{"compound": "gallium sesquisulfide (Ga2S3)", "space_group": "Imm2", "method": "r2SCAN+rVV10", "cell volume per atom [Å³ per atom]": 30.1, "measured": "Ga2S3 (Cc): volume 21.34 Å³/atom (294 K, diffraction)"}
{"compound": "KZn7Pd7TaF48", "space_group": "P1", "method": "r2SCAN0", "cell volume per atom [Å³ per atom]": 12.6}